Task: estimate the HSE12s result for LaPdNiZn [R3m, #160].
Answer: mean atomic volume 19.5 Å³/atom

Task: estimate the r²SCAN result for K2Li4LaAcAs4 [C2/m].
Answer: mean atomic volume 25.4 Å³/atom

Measurements on TiO2 (P42/mnm) find a volume of 10.38 Å³/atom (diffraction).
Q: What does r2SCAN+rVV10 give for titanium dioxide [Pna21, #33]?
A: The mean atomic volume is 23.9 Å³/atom.

Task: estimate the PBEsol result for Cu3Si2 [R-3m, #166].
Answer: mean atomic volume 12.1 Å³/atom